- TlCoF6 [#2]: r²SCAN+U largest atomic moment 3.13 μB, magnetisation 0.00 T, lead of parallel spins over the best other order -7 meV per magnetic atom
- TlAg5S3 [#193]: DFT (PBE) magnetic moment 0.0 μB per atom
- GaP3O9 [P-6c2]: r2SCAN meta-GGA magnetic moment 0.0 μB per atom
- ZrTe3 (zirconium tritelluride) [#11]: r²SCAN+rVV10 density 6.67 g/cm³, energy above competing phases -16 meV/atom, cohesive energy 4.20 eV/atom, states at Fermi level 0.30 per eV per atom; vs experiment: density = 6970 kg/m³
- TbCu4Au [#216]: r2SCAN meta-GGA volume 15 Å³ per atom
- PaRh6SbAs3 [P-6m2]: r2SCAN meta-GGA density 10.96 g/cm³, energy above competing phases 56 meV/atom, cohesive energy 5.18 eV/atom, states at Fermi level 0.56 per eV per atom
- InTaI6 [#148]: r2SCAN meta-GGA magnetic moment 0.0 μB per atom
- Li2ZnGeSe4 [#82]: r²SCAN with spin-orbit coupling split-off energy of the valence edge in r2SCAN 0.383 eV, spin splitting at the valence edge in r2SCAN 3 meV, Rashba coefficient of the valence edge in r2SCAN 0.14 eV Å, share of the valence edge's spins on one axis in r2SCAN 50 %, overall share of the valence edge's spins on one axis in r2SCAN 50 %
- NaGaO2 (sodium metagallate) [#122]: HSE06 hybrid DFT calculated band gap 4.5 eV
- YC7I2 [#12]: r²SCAN+rVV10 density 4.09 g/cm³, cohesive energy 6.56 eV/atom, states at Fermi level 0.14 per eV per atom
- Ni2Al2O5 [#12]: r2SCAN meta-GGA volume 9 Å³ per atom
- BaMgIn [#62]: DFT (PBE) bulk modulus 25 GPa
- alpha-cristobalite SiO2 [P41212]: DFT (PBE) density 2.17 g/cm³, cohesive energy 6.38 eV/atom; vs experiment: density = 2.26 g/cm³ (cristobalite, X-ray density, phase in fly ash sintered at 1200 C, X-ray diffraction), cohesive energy = 1855.3 kJ/mol (α-cristobalite, 298 K, enthalpy of atomisation from thermochemical data)
- LiCoAl2 [#123]: DFT (PBE) formation energy -0.4 eV per atom
- Ac2O2Te [#139]: HSE06 hybrid DFT calculated least direct gap 3.07 eV
- Cs3P7 [P41]: HSE06 hybrid DFT calculated band gap 3.1 eV
- KHfO2F [#123]: HSE06 hybrid DFT calculated least direct gap 5.28 eV, density 6.23 g/cm³
- beta-NaFeO2-type lithium gallium sulfide: DFT (PBE) volume 21 Å³ per atom; vs experiment: volume = 20.01 Å³/atom (diffraction)
- PbPtBr6 [#148]: r²SCAN+rVV10 volume 31 Å³ per atom
- KPdSn4 [#140]: r2SCAN meta-GGA density 5.72 g/cm³, cohesive energy 3.24 eV/atom, states at Fermi level 0.51 per eV per atom
- Cu6NbVSe8 [P-42m]: r2SCAN meta-GGA volume 22 Å³ per atom
- NiFeOF3 [#4]: r²SCAN+rVV10 formation energy -2.2 eV per atom
- Rb2SiTe2S [#12]: HSE06 hybrid DFT calculated least direct gap 1.87 eV
- TiV2B2C [Cmmm]: r2SCAN meta-GGA formation energy -0.9 eV per atom